Computed values

Compound  Space group  Case  Theory  Theoretical widest gap near the Fermi level [eV]  Theoretical gap between filled and empty levels [eV]  expt.
MgGeO3  No. 8  Si-on-Ge substitution (Si_Ge) (6-fold site), 1 in every 6 substituted  HSE06@PBE  2.157  2.157  undoped MgGeO3 (Pbca): optical gap = 5.68 eV (polycrystal, 295 K, diffuse reflectance)
Zn3SeTe2  No. 119  Sb-on-Te substitution (Sb_Te), 1 in every 10 substituted  PBE+D3  1.010  0.000  -